First-principles data

Task: estimate the HSE06 hybrid DFT result for CaTiIrAl in P4/nmm (remark: doubtful: it includes the strain energy of another functional's geometry).
Answer: ΔE_f -0.41 eV atom⁻¹

Task: estimate the MS2 result for tetragonal CaGa2Te4 in P-42m, #111 (remark: doubtful: it includes the strain energy of another functional's geometry).
Answer: ΔE_f -0.58 eV atom⁻¹

Task: estimate the DFT (PBEsol) result for tetragonal Sc3Li4 in I4/mmm, #139.
Answer: ΔE_f 0.14 eV atom⁻¹

Q: What does r2SCAN meta-GGA give for trigonal Sn3Ge2C7 in P3m1, #156?
A: The ΔE_f is 0.98 eV atom⁻¹.

Q: What does HSE06 hybrid DFT give for Sr2SiH8 in C2/m (remark: doubtful: it includes the strain energy of another functional's geometry)?
A: The ΔE_f is -0.25 eV atom⁻¹.

Q: What does MACE-MPA-0 (machine-learned potential) give for tetragonal MgLa2CoAu in P4/mmm, #123?
A: The ΔE_f is -0.26 eV atom⁻¹.

Task: estimate the DFT-LDA result for Fe2PtGa3 in P4/mmm (remark: doubtful: it includes the strain energy of another functional's geometry).
Answer: ΔE_f -0.33 eV atom⁻¹

Task: estimate the HSE06 hybrid DFT result for trigonal NaLa2Se3 in P-3m1, #164 (remark: doubtful: it includes the strain energy of another functional's geometry).
Answer: ΔE_f -2.03 eV atom⁻¹

Q: What does TM give for tetragonal TiMo2Ge2 in P4/mbm, #127 (remark: doubtful: it includes the strain energy of another functional's geometry)?
A: The ΔE_f is -0.33 eV atom⁻¹.

Q: What does PET-OMAD-S+D3(BJ) (machine-learned potential) give for BeCu2GeSe4 in I-4?
A: The ΔE_f is -0.32 eV atom⁻¹.

Q: What does PET-OMat-S (machine-learned potential) give for cubic NbPt2 in Fd-3m, #227?
A: The ΔE_f is -0.31 eV atom⁻¹.

Task: estimate the RPA@r2SCAN result for HfSeI2 in R3m.
Answer: ΔE_f -0.66 eV atom⁻¹

Q: What does MACE-MPA-0 (machine-learned potential) give for hexagonal TmZnSn in P63/mmc, #194?
A: The ΔE_f is -0.47 eV atom⁻¹.

Q: What does r2SCAN meta-GGA give for rhombohedral Bi3In3ZrTe8 in R-3m, #166?
A: The ΔE_f is -0.43 eV atom⁻¹.

Task: estimate the rMS-RPBEl result for LaMnIn5 in P4/mmm (remark: doubtful: it includes the strain energy of another functional's geometry).
Answer: ΔE_f -0.29 eV atom⁻¹

Q: What does DFT (PBEsol) give for triclinic TaWRh4Ni2 in P1, #1?
A: The ΔE_f is -0.38 eV atom⁻¹.

Task: estimate the r2SCAN meta-GGA result for orthorhombic In4GaB2P7 in Imm2, #44.
Answer: ΔE_f -0.18 eV atom⁻¹

Q: What does DFT-LDA give for cubic Fe11Si5 in Pm-3m, #221 (remark: doubtful: it includes the strain energy of another functional's geometry)?
A: The ΔE_f is -0.49 eV atom⁻¹.

As measured, TaS2 (P63/mmc) has a formation enthalpy of -354 kJ/mol (powder, Kubaschewski's thermochemical tables).
Q: What does DFT-LDA give for 2H-TaS2 in P63/mmc (remark: doubtful: it includes the strain energy of another functional's geometry)?
A: The ΔE_f is -1.23 eV atom⁻¹.

Task: estimate the MACE-MPA-0 (machine-learned potential) result for trigonal PdNi2 in P-3m1, #164.
Answer: ΔE_f 0.08 eV atom⁻¹

Task: estimate the SevenNet-l3i5 (machine-learned potential) result for monoclinic Li2TaO3 in C2/c, #15.
Answer: ΔE_f -2.34 eV atom⁻¹

Q: What does PET-MAD-S 1.6 (machine-learned potential) give for HgCu5 in Amm2?
A: The ΔE_f is 0.14 eV atom⁻¹.

Task: estimate the LAK result for Ru2GeSi in P21 (remark: doubtful: it includes the strain energy of another functional's geometry).
Answer: ΔE_f -0.43 eV atom⁻¹

Task: estimate the SevenNet-l3i5 (machine-learned potential) result for NaAu3ZrTe4 in Ima2.
Answer: ΔE_f -0.46 eV atom⁻¹